First-principles data

crystal, space group, case, functional, result, experimental value
B6AsSb5, P3m1, -, DFT (LDA), lattice parameter a 3.632 Å; lattice parameter c 17.79 Å; crystallographic density Dx 6.117 g/cm3; mean nearest-neighbor separation 2.199 Å, -
YAl3O6, "R3, no. 146", -, DFT-PBEsol, lattice parameter a 5.025 Å; lattice parameter c 13.18 Å; crystallographic density Dx 4.595 g/cm3; mean nearest-neighbor separation 1.906 Å, -
NiO8Cl2, -, freestanding sheet, DFT-PBEsol, lattice parameter a 4.712 Å; mean nearest-neighbor separation 1.504 Å; thickness t measured between outermost atomic centres 6.300 Å, -
HfSnO4, "Cmmm, no. 65", "(001) biaxial strain, ε = +2.4%", DFT-PBEsol, lattice parameter a 6.936 Å; unit cell dimension b 6.989 Å; lattice parameter c 3.149 Å; crystallographic density Dx 7.857 g/cm3; mean nearest-neighbor separation 2.078 Å; shortest Sn–neighbor distance in the first coordination shell 2.085 Å, -
Sn2Ge5Si, P3m1, -, DFT-PBEsol, lattice parameter a 4.142 Å; lattice parameter c 13.64 Å; crystallographic density Dx 5.153 g/cm3; mean nearest-neighbor separation 2.495 Å; shortest Ge–neighbor distance in the first coordination shell 2.425 Å; distance from Ge to its farthest first-shell neighbor 2.653 Å, -
calcite-type GaBO3, R-3c, -, DFT-PBEsol, lattice parameter a 4.590 Å; lattice parameter c 14.17 Å; crystallographic density Dx 4.952 g/cm3; mean nearest-neighbor separation 1.505 Å; shortest O–neighbor distance in the first coordination shell 1.382 Å; distance from O to its farthest first-shell neighbor 1.382 Å, "a = 4.566, c = 14.176 Å (100 K, diffraction)"
In6GaSb7, "R3m, no. 160", "(0001) biaxial strain, ε = -0.8%", DFT-PBE, lattice parameter a 4.615 Å; lattice parameter c 80.12 Å; crystallographic density Dx 5.431 g/cm3; mean nearest-neighbor separation 2.821 Å; shortest Ga–neighbor distance in the first coordination shell 2.700 Å; distance from Ga to its farthest first-shell neighbor 2.782 Å, -
NiFe, "Pmmn, no. 59", "(001) biaxial strain, ε = +2%", DFT-PBEsol, lattice parameter a 2.554 Å; unit cell dimension b 3.470 Å; lattice parameter c 4.995 Å; crystallographic density Dx 8.592 g/cm3; mean nearest-neighbor separation 2.459 Å; shortest Fe–neighbor distance in the first coordination shell 2.459 Å, "unstrained NiFe (tetrataenite, P4/mmm): density = 8.275 g/cm³ (calculated from cell)"